DFT results

According to LDA, Zr2N2O in I4/mmm (remark: doubtful: it includes the strain energy of another functional's geometry) has an enthalpy of formation of -2.60 eV atom⁻¹.

At the r²SCAN+D3(BJ)-ATM level, lithium orthoniobate in Pmn2_1, orthorhombic shows a V/N of 11.0 A^3/atom. Experimentally, Li3NbO4 (C2/m) has a volume of 9.39 Å³/atom (20 K, diffraction).

According to MACE-MPA-0 (machine-learned potential), Zr4Pt4SnGeSi2 in Pm has a shear sound speed (polycrystalline) of 2.447 km s⁻¹ and a θ_D^el of 301.5 K.

At the PET-OMAD-S+D3(BJ) (machine-learned potential) level, Sb2Te2SeS in P-1, triclinic (remark: doubtful) shows an excess enthalpy over a mechanical mixture of C2/m SbTeSe and C2/m SbTeS of 4.334 meV per atom.

At the r2SCAN level, GeSiC(100) surface in I-4m2, tetragonal (10.0 Å film) (remark: doubtful) shows a workfunction of 4.59 eV.

According to PBEsol+DMFT, FePt2 in P6_3/mmc, hexagonal has a maximum long-time d-shell magnetic moment in the paramagnetic phase of 2.849 μB and a largest instantaneous d-shell magnetic moment of 2.998 μB.

According to HSE06, Ge_Pd in PdAl in P2_13, cubic (1 in 16) has a DOS within ~0.4 eV of E_F of 0.174 states/eV per atom.

At the PBEsol level, the (10-10) surface of Mn2ZnC in P63/mmc (7.3 Å film) shows a magnetic moment of 1.05 Bohr magnetons per atom.

At the TASK level, S_Se (site 2 of 5) in a sheet of ordered W0.4Mo0.6Se2 (1 in 20) (remark: doubtful) shows an electron affinity of 3.63 eV.

At the HSE06 level, As_Bi in Bi2Sb2Te3 in R-3m, rhombohedral (1 in 8) shows a calculated energy gap between occupied and unoccupied states of 0.000 eV.

According to PBEsol, WRhPt in I4mm (remark: without LO-TO splitting) has a highest Γ-point phonon frequency of 229 cm⁻¹.

At the r2SCAN level, Pt2Pd in I4/mmm, tetragonal shows a cell length a of 2.781 Å and a c of 11.74 Å.